DFT results

Crystal	Space group	Case	Method	Result	lab value
CoNbS4	No. 187	-	PBE+D3(BJ)	density 4.533 g/cm³; mean distance to the nearest neighbour 2.350 Å; lattice constant a 3.272 Å; lattice constant c 11.07 Å; mean distance from the Co site to its 6 nearest neighbours 2.239 Å	-
boron nitride	No. 42	-3.6% equibiaxial strain in (010)	optB88-vdW	volume 8.2 Å³/atom	unstrained BN (F-43m): volume 5.91 Å³/atom (diffraction)
Y2HfTiO7	No. 8	-	r2SCAN	formation energy -3.65 eV/atom	-
Sc5AlN6	C2/m	-	r2SCAN	density 4.232 g/cm³; mean distance to the nearest neighbour 2.184 Å; lattice constant a 13.71 Å; lattice constant b 3.144 Å; lattice constant c 6.279 Å; β of the conventional cell 103.2 °	-